First-principles data

PbIn2ZrO6 [R32] was studied in GLLB-SC, where its calculated VBM–CBM gap equals 3.71 eV.
Within PBEsol, Ga4P3As [Amm2] is found to have a lowest optical phonon frequency at Γ (imaginary shown as negative) of 65.69 1/cm.
WMo2ReS8 [Pmm2] was studied in GFN1-xTB (tight binding) (remark: doubtful: it relaxed to a cell whose proportions differ from the given one's by over 8%), where its volume per atom equals 17.4 Å³/atom.
Within PBE, GeBi2Se2Te2 [Pmm2] is found to have a volume per atom of 32.8 Å³/atom.
Al3TaO7 [Cmmm] was studied in MACE-MPA-0+D3(BJ) (machine-learned potential), where its lowest optical phonon frequency at Γ (imaginary shown as negative) equals -330.8 1/cm.
RbCuSe [F-43m] was studied in PBE+D3(BJ) (remark: doubtful: it includes the strain energy of another functional's geometry), where its formation energy per atom equals 0.05 eV per atom.
In the lab, ZnS (F-43m) shows a highest zone-centre phonon of 276.9 cm⁻¹ (inelastic neutron scattering at room temperature). zinc-blende ZnS [F-43m] was studied in PBEsol (remark: without LO-TO splitting), where its highest optical phonon frequency at Γ equals 277 1/cm.
Within r2SCAN, Mn3HgOF6 [P63mc] is found to have a net magnetic moment μ of 0.00 μB per atom.
SrAg2Hg [Cmcm] (+3.6% uniaxial strain along [001]) was studied in BLYP, where its density of states within about 0.2 eV of the Fermi energy equals 0.394 states/eV per atom.
As measured, Zr5Si3 (P63/mcm) has a density of 6.01 g/cm³ (impurity-stabilised (C, N, B or O)) and a = 7.89, c = 5.55 Å. D88 Zr5Si3 was studied in PBE, where its D_calc equals 5.802 g/cm^3, its average nearest-neighbour interatomic distance equals 2.751 Å, its cell parameter a equals 7.999 Å, its cell parameter along the c axis equals 5.582 Å and its average distance from the Zr site to its first coordination shell equals 3.128 Å.
Within PBEsol, an isolated sheet of ordered In0.5Ga0.5S (-1% biaxial strain in its plane) is found to have a calculated VBM–CBM gap of 2.25 eV.
Within LDA, Hg2PCl [R3m] is found to have a density of states within about 0.2 eV of the Fermi energy of 0.142 states/eV per atom.
Y2Si3N4O3 melilite was studied in PBE, where its GH equals 90.80 GPa, its Young's modulus E in the Hill approximation equals 227.9 GPa, its C11 equals 295.4 GPa, its C12 equals 116.2 GPa and its C13 equals 77.87 GPa.
Within PET-OMat-S (machine-learned potential), germanium telluride [P63mc] (remark: doubtful: it includes the strain energy of another functional's geometry) is found to have a total energy with respect to the NaCl-type structure of 97.78 meV/atom.
ordered AlP0.875As0.125 [Cm] was studied in MACE-MPA-0+D3(BJ) (machine-learned potential), where its elastic Debye temperature θD equals 496.9 K.
In experiments on Cr2S3 (R-3), the band gap is 0.98 eV (powder, UV-Vis absorption). rhombohedral chromium(III) sulfide was studied in r2SCAN (remark: not the ground state), where its calculated VBM–CBM gap equals 0.39 eV.
Within PBEsol+D3, ordered Sb2S1.5Se1.5 [Pmc21] (+1.2% uniaxial strain along [001]) is found to have an electron band mass of 0.39 m_e.
Within BLYP, TiAl3 [Imm2] is found to have a density of states within about 0.2 eV of the Fermi energy of 0.460 states/eV per atom and a ⟨vF⟩ of 4.878 10⁵ m/s.
Zn4SSe2Te [Cm] was studied in BLYP, where its electron band mass equals 0.08 m_e.
selenium [Pmma] was studied in vdW-DF2, where its density of states within about 0.2 eV of the Fermi energy equals 0.655 states/eV per atom.
PtAu3Bi2Sn2 [P3m1] (at 2 GPa) was studied in PBE, where its volume change equals -2.345 %.
As measured, Zr3Ni3Sb4 (I-43d) at ambient pressure has a = 9.062 Å (295 K, diffraction). Zr3Ni3Sb4 [I-43d] (at 5 GPa) was studied in r2SCAN, where its cell parameter a equals 8.985 Å, its D_calc equals 8.579 g/cm^3, its average nearest-neighbour interatomic distance equals 2.580 Å, its minimum first-shell distance around Zr equals 2.751 Å, its distance from Zr to its farthest first-shell neighbor equals 3.121 Å and its volume change equals -3.520 %.
Within PBEsol, HfSnS4 [Cmmm] (-0.75% uniaxial strain along [100]) is found to have a density of states within about 0.2 eV of the Fermi energy of 0.080 states/eV per atom, an E(ε) − E(0) of 0.763 meV/atom and a uniaxial stress σ (positive in tension) of -1.327 GPa.
Within PBE, TaNbN [P3m1] (-1% uniaxial strain along [0001]) is found to have a density of states within about 0.2 eV of the Fermi energy of 0.388 states/eV per atom, a ⟨vF⟩ of 6.297 10⁵ m/s, an E(ε) − E(0) of 1.343 meV/atom and a uniaxial stress σ (positive in tension) of -2.943 GPa.
Within PET-OMAD-S (machine-learned potential), CuPt-ordered GaP0.5As0.5 (+1% uniaxial strain along [11-20]) is found to have a volume per atom of 21.5 Å³/atom.
ScCd3Ag4 [Im-3m] (on the lattice of Mg3ScAg4) was studied in PBE, where its calculated VBM–CBM gap equals 0.00 eV.
K2AgInCl6 [Fm-3m] was studied in PET-OMAD-S (machine-learned potential), where its formation energy per atom equals -1.35 eV per atom.
Within GFN1-xTB (tight binding), ordered Ge0.5Sn0.5 [Fm-3m] is found to have a compression modulus of 95 GPa.
C15 ScAl2 was studied in PBE (remark: without LO-TO splitting), where its highest optical phonon frequency at Γ equals 460 1/cm.
Within r2SCAN, NbReS4 [P-6m2] is found to have a density of states within about 0.2 eV of the Fermi energy of 0.693 states/eV per atom.
FeZnPBr [Pm] was studied in PBEsol, where its density of states within about 0.2 eV of the Fermi energy equals 0.657 states/eV per atom and its largest atomic spin magnetic moment equals 2.770 μB.
In the lab, In2Se3 (P61) shows a band gap of 1.81 eV (γ). γ-indium(III) selenide was studied in HSE06@PBE, where its calculated VBM–CBM gap equals 1.82 eV.